Task: estimate the HISS result for YNi2Ga2C (No. 123).
Answer: volume 13.5 Å³/atom

Task: estimate the DFT (PBEsol) result for ScNi4Sb (F-43m).
Answer: volume 13.2 Å³/atom

Task: estimate the LAK result for GaAl3N3As (No. 160).
Answer: volume 13.4 Å³/atom

Q: What does HISS+SOC give for LaAuSi (P63mc) (remark: doubtful)?
A: The volume is 23.1 Å³/atom.

Task: estimate the PET-OMat-S (machine-learned potential) result for GaAl3As2BiSb (No. 8).
Answer: volume 27.5 Å³/atom

Task: estimate the Stillinger-Weber (force field) result for HgCdSTe (No. 160).
Answer: volume 29.1 Å³/atom

Task: estimate the DFT (PBEsol) result for luzonite-type InGa3P4 (No. 215).
Answer: volume 21.3 Å³/atom

Task: estimate the r2SCAN meta-GGA result for Ta3W5N8 (No. 12).
Answer: volume 10.3 Å³/atom

Task: estimate the HISS result for Na2CoSnO4 (P2/m).
Answer: volume 11.3 Å³/atom

Q: What does r2SCAN meta-GGA give for HfTiMnAu (No. 99)?
A: The volume is 16.2 Å³/atom.

Q: What does r2SCAN meta-GGA give for Zr2Co2Ag (No. 71) (+1.5% biaxial strain in the (001) plane)?
A: The volume is 16.8 Å³/atom.

Q: What does DFT (PBEsol) give for Hf4InC2Se (No. 187)?
A: The volume is 16.3 Å³/atom.

Task: estimate the PET-OMat-S (machine-learned potential) result for Hg2Zn3S2Te3 (No. 160).
Answer: volume 28.4 Å³/atom

Q: What does HSE06 hybrid DFT give for Ba2AuIn3 (No. 8) (+3% biaxial strain in the (001) plane)?
A: The volume is 32.5 Å³/atom.

Experiment gives unstrained TaPd3 (I4/mmm) a volume of 15.01 Å³/atom (diffraction).
Q: What does revTPSS give for D022 TaPd3 (I4/mmm) (+1.5% biaxial strain in the (001) plane)?
A: The volume is 15.2 Å³/atom.

Task: estimate the PET-OMat-S (machine-learned potential) result for Mg5PdIn (No. 123).
Answer: volume 21.7 Å³/atom